Calculated properties

We ran RPBE on Bi2TiFeO6 [Amm2] and found that its largest spin moment on one atom is 3.174 μB.

Experiment gives BaMnSb2 (I4/mmm) an ordered moment of 3.95 μB (for Mn, at 4 K, by neutron diffraction, on a single crystal). We ran DFT (LDA) on BaMnSb2 [I4/mmm] ((100) in-plane biaxial strain of -1.2%) and found that its largest spin moment on one atom is 3.787 μB.

When Hf2TiVO8 [Cm] (ε = -2.25% along [001], all other strain components zero) is calculated with DFT (r2SCAN), the largest spin moment on one atom is 1.004 μB and the uniaxial stress, positive in tension is -6.808 GPa.

Measurements on Ba2LaRuO6 (P-1) at ambient pressure find an ordered moment of 1.96 μB (powder, for Ru, neutron diffraction). When Ba2LaRuO6 [R-3] (under 2.5 GPa pressure) is calculated with WC, the largest spin moment on one atom is 1.521 μB.

When ZrVF6 [I4/mmm] is calculated with r²SCAN+rVV10, the largest spin moment on one atom is 2.202 μB.

We ran r²SCAN+rVV10 on NaAgCr2F8 [Immm] and found that its largest spin moment on one atom is 2.363 μB.

When Ca2LaFeO6 [R-3] (with the lattice vectors of Sr2LaFeO6) is calculated with PBEsol+U, the largest spin moment on one atom is 2.941 μB.

We ran PBE+U on CaMn2Si2O8 [P1] and found that its largest spin moment on one atom is 3.870 μB.

When Li6Cr2MnF18 [P-3m1] is calculated with DFT (r2SCAN), the largest spin moment on one atom is 2.840 μB.

When GdYNi10 [Pmmm] is calculated with PBE+U, the largest spin moment on one atom is 6.930 μB.

We ran DFT (r2SCAN) on CaYCo4O7 [C2] and found that its largest spin moment on one atom is 2.670 μB.

We ran DFT-PBEsol on Nb2TiVO8 [Cm] (+0.75% uniaxial strain along [010]) and found that its largest spin moment on one atom is 1.620 μB, its energy relative to the unstrained cell is 0.663 meV/atom and its uniaxial stress, positive in tension is 1.598 GPa.